First-principles data

Experiment gives InSe (P-6m2) an optical gap of 1.9 eV (film, 2 layers, 300 K, photoluminescence). Calculations on an isolated sheet of ε-InSe [P-6m2] (3L) with PBE+D3(BJ) yield a calculated bandgap energy of 0.77 eV.

With RPBE, we obtain for an isolated sheet of MoSeTe [P-3m1] (2L) an E_vac − E_CBM of 3.39 eV.

Calculations on mercury incorporated on the indium sublattice (Hg_{In}) (next to 3 Ag, 4 Au and 5 Pd) in Pd4Au3Ag2In3 [Imm2] (11.1% Hg doping) with DFT (r2SCAN) yield a lattice constant a of 4.128 angstrom, a unit cell dimension b of 12.40 angstrom, a c-axis length of 8.063 angstrom, an avg. dopant–NN distance (12 neighbors) of 2.913 angstrom and a volume change per atom of 0.064 %.

Calculations on the (001) surface of NbS2 [P4_2/mnm] (4.9 Å thick layer) with SevenNet-l3i5 (machine-learned potential) yield a surface energy σ of 0.78 J m-2.

Calculations on Li2BiAsO6 [R3] with MACE-MPA-0 (machine-learned potential) (remark: doubtful: the cell and its end members may not have kept one structure) yield a ΔE_mix vs. R-3 LiAsO3 and R-3 LiBiO3 of 12.62 meV/atom.

With PBE+D3(BJ), we obtain for a sheet of ZrTiAs2Br2 [P2/m] (1 layer) (remark: doubtful: the k-mesh, or the interpolation on it, may be too coarse) an average DOS within approximately ±0.2 eV of the Fermi level of 0.316 states/eV per atom.

Experiment gives bulk V4GaS8 (cubic lacunar spinel, F-43m) a band gap of 0.26 eV (single crystal, 300 K, infrared reflectivity). Calculations on the (001) surface of V4GaS8 [F-43m] (14.4 Å thick layer) with DFT-PBEsol yield a calculated bandgap energy of 0.00 eV.

Calculations on the (100) surface of InGaN2 [Pmn2_1] (6.8 Å thick layer) with HSE06@PBE yield a VBM depth below vacuum of 6.30 eV.

Calculations on delta1-MoN with DFT (LDA) yield an average DOS within approximately ±0.2 eV of the Fermi level of 0.549 states/eV per atom and an average vF of 6.243 10⁵ m/s.

With mBJ, we obtain for a neutral zirconium vacancy (V_{Zr}) (4-fold site) in Zr3GeO8 [I-42m] (24 atoms/cell) a net μ_spin per cell of 4 μB and a maximum local spin moment of 0.765 μB.

With MACE-MPA-0 (machine-learned potential), we obtain for Ni3PdSi4 [Pm] a bulk modulus B0 of 159 GPa.

Calculations on the (111) surface of Mn3Ge [Pm-3m] (4.1 Å thick layer) with DFT-PBEsol yield a work function φ of 4.83 eV.

Calculations on CeTe3 [Cmcm] with PBE+D3(BJ) yield an E_f of -0.99 eV per atom.

Calculations on a neutral selenium vacancy (V_{Se}) (site 6 of 8) in Ga5Al3Se8 [P3m1] (48-atom supercell, referenced to the pure elements) with PBE+D4 (remark: doubtful: it includes the strain energy of another functional's geometry) yield a defect formation energy of 2.84 eV.

Calculations on the (100) surface of LaFe2AsN [Cmcm] (7.7 Å film) with BLYP (remark: doubtful: it includes the strain energy of another functional's geometry) yield a surface energy σ of 1.23 J m-2.

Calculations on the (10-10) surface of VMoC2 [R-3m] (5.2 Å film) with DFT-PBEsol yield an average DOS within approximately ±0.2 eV of the Fermi level of 0.613 states/eV per atom.